{"compound": "alpha-tin selenide", "space_group": "Pnma, orthorhombic", "system": "+6.75% [010]/[100] shear strain", "method": "r²SCAN+rVV10", "computed E_gap [eV]": 0.86, "measured": "unstrained SnSe (orthorhombic GeS type, Pnma): band gap = 0.9 eV"}
{"compound": "orthorhombic Ba6SiGeO2", "space_group": "Imm2, orthorhombic", "system": "at a pressure of 2 GPa", "method": "DFT-PBEsol", "min. optical phonon freq. at Γ (imag. as negative) [1/cm]": 13.35}
{"compound": "wurtzite indium antimonide", "system": "(0001) in-plane biaxial strain of -1.5%", "method": "PET-OMAD-S (machine-learned potential)", "remark": "without LO-TO splitting", "highest Γ-point phonon frequency [1/cm]": 178, "measured": "unstrained InSb (zinc blende, F-43m): highest zone-centre phonon = 180 cm⁻¹ (Raman spectroscopy)"}
{"compound": "orthorhombic TaTiSi", "space_group": "Cmcm, orthorhombic", "method": "hybrid DFT (HSE06)", "electronic density of states near the Fermi level (within about 0.2 eV) [states/eV per atom]": 0.555}
{"compound": "rhombohedral CaPdZnGa", "space_group": "R3m, rhombohedral", "method": "DFT-PBEsol", "Debye temperature from elastic constants [K]": 270.1}
{"compound": "tetragonal VRh2Ga", "space_group": "P4/mmm, tetragonal", "method": "DFT-PBEsol", "average volume per atom [Å3/atom]": 13.3}
{"compound": "rhombohedral Ge5SiC2", "space_group": "R3m, rhombohedral", "method": "DFT (r2SCAN)", "remark": "without LO-TO splitting", "highest Γ-point phonon frequency [1/cm]": 678}
{"compound": "ScCoNi2B2", "space_group": "Cccm", "method": "DFT-PBEsol", "remark": "doubtful: the cell and its end members may not have kept one structure", "excess enthalpy over a mechanical mixture of P6/mmm ScCo3B2 and P6/mmm ScNi3B2 [meV atom⁻¹]": -18.11}